First-principles data

With B3PW91, we obtain for tetragonal yttrium niobate a calculated smallest direct gap of 5.904 eV. In experiments on YNbO4 (monoclinic fergusonite, C2/c), the band gap is 4.55 eV (powder, UV-vis diffuse reflectance).
With LAK, we obtain for CdHgSeTe (Pmm2) a heat of formation of -0.4 eV/atom.
Calculations on AgAs2Na5 (R-3m) with PBEsol yield a bulk modulus of 28 GPa.
With HSE06, we obtain for Co5Nb2W (Imm2) (with the lattice vectors of Nb2WMo5) an electronic DOS in a window of about ±0.2 eV centered on the Fermi energy of 0.560 states/eV per atom, a spin polarisation near the Fermi level of -2.43 % and a maximum spin magnetic moment on a single atom of 2.375 Bohr magnetons.
With r²SCAN+rVV10, we obtain for Al3Ni4W (I4/mmm) a mean atomic volume of 12 Å3/atom.
Calculations on Al2MgP2 (P6_3/mmc) with LDA yield a heat of formation of -0.5 eV/atom.
With r2SCAN, we obtain for Hg2MgS2Se (I4mm) an electronic DOS in a window of about ±0.2 eV centered on the Fermi energy of 0.197 states/eV per atom.
Calculations on Fe2Nb (Fd-3m) with PET-OMat-S (machine-learned potential) yield a mean atomic volume of 13 Å3/atom.
With r2SCAN, we obtain for Nb2PtV2 (Pm) (ordered, space group Pm, 55% unlike pairs) an electronic DOS in a window of about ±0.4 eV centered on the Fermi energy of 1.074 states/eV per atom and a total-energy difference E − E(ordered P2/m) of 7.384 meV atom⁻¹.
Calculations on In3Al2Ga2Sb2As5 (Cm) with HSE06 yield a calculated smallest direct gap of 0.677 eV.
Calculations on RhSn2 (Cmce) (under uniaxial strain of +1% in the [100] direction) with PET-MAD-S 1.6 (machine-learned potential) yield a mean atomic volume of 21 Å3/atom. In the lab, unstrained RhSn2 (I4/mcm) shows a volume of 19.37 Å³/atom (diffraction).
Calculations on CSi4 (I4_1/amd) with r2SCAN yield an elastic Debye temperature θ_D of 738.8 K.
With HSE06, we obtain for Hg2PbSe6Zn3 (Pmm2) a calculated smallest direct gap of 1.360 eV and a median of the energy distribution of optical transitions of 5.170 eV.
Calculations on ordered Cd0.8Hg0.2O (C2/m) (+3.6% biaxial strain parallel to (001), zero out-of-plane strain) with SevenNet-0 (machine-learned potential) yield an E_strained − E_unstrained of 27.72 meV atom⁻¹ and a mean in-plane stress σ_∥ (positive = tensile) of 7.785 GPa.
With r2SCAN, we obtain for Cd2HgMgTe4 (P3m1) a mean atomic volume of 35 Å3/atom.
Calculations on NiW8 (I4/mmm) with MACE-MPA-0 (machine-learned potential) yield a bulk modulus of 309 GPa.
With PET-OMat-S (machine-learned potential), we obtain for BCNb6Si2 (C2/m) (remark: without LO-TO splitting) an ω_max(Γ) of 706 cm^-1.
Calculations on BGaO4Pb (Pnma) with GW (G₀W₀@r²SCAN) yield a calculated smallest direct gap of 4.772 eV.
With GW (G₀W₀@r²SCAN), we obtain for NaRbLa2O4 (P-6m2) a calculated band gap of 5.1 eV.
With r²SCAN+SOC, we obtain for ordered MnSe0.5Te0.5 (P3m1) (remark: not the ground state) a total magnetic moment per atom of 2.5 Bohr magnetons per atom.
Calculations on Ca2MoN4Sr (Pmn2_1) with HSE06 yield a calculated band gap of 3.7 eV.
Calculations on CuMgS2 (P3m1) with PBEsol (remark: without LO-TO splitting) yield an ω_max(Γ) of 368 cm^-1.
Calculations on CrRb3Te4 (I-43m) with SevenNet-l3i5 (machine-learned potential) yield a minimum optical phonon frequency ω_min at the Γ point (imaginary modes negative) of 12.47 cm^-1.
With AM05, we obtain for β-germanium nitride (sheared by +3.6% between the [1-100] and [11-20] axes) a calculated band gap of 2.3 eV.
With r2SCAN, we obtain for Heusler AlCo2Ta (biaxially strained by -0.5% in the (001) plane) a total magnetic moment per atom of 0.5 Bohr magnetons per atom. In the lab, unstrained AlCo2Ta (Fm-3m) shows a saturation moment per atom of 0.375 μB.
Calculations on AsKSn (P6_3mc) (+2% biaxial strain parallel to (10-10), zero out-of-plane strain) with GW (G₀W₀@PBEsol) yield a calculated smallest direct gap of 0.423 eV.
With r²SCAN+D3(BJ), we obtain for Be2F3I (Cm) (under uniaxial strain of +0.5% in the [010] direction) an E_strained − E_unstrained of 0.109 meV atom⁻¹ and a uniaxial stress σ (positive in tension) of 0.559 GPa.
With r²SCAN+rVV10, we obtain for MoSe6Te2Zr3 (P3m1) (under 4.5 GPa pressure) a mean atomic volume of 23 Å3/atom.
With HSE06, we obtain for ordered Si1.5Ge0.5C (Cmc2_1) a longest center-to-vertex distance in the C coordination polyhedron of 1.943 Å.
With r2SCAN, we obtain for AgAl4 (R-3m) a unit cell dimension a of 2.864 Å, a unit-cell edge length c of 34.14 Å, a crystal density of 4.432 g/cm³, an average distance from each atom to its closest neighbor of 2.809 Å, a shortest center-to-vertex distance in the Ag coordination polyhedron of 2.819 Å and a longest center-to-vertex distance in the Ag coordination polyhedron of 2.864 Å.
With rev-vdW-DF2, we obtain for MoNbTaW (P4/nmm) an electronic DOS in a window of about ±0.4 eV centered on the Fermi energy of 0.719 states/eV per atom.
Calculations on Cr2MoZn12 (I4/m) (with the lattice vectors of Cr2MoAu12) with MVS yield a spin polarisation near the Fermi level of -20.14 % and a maximum spin magnetic moment on a single atom of 3.970 Bohr magnetons.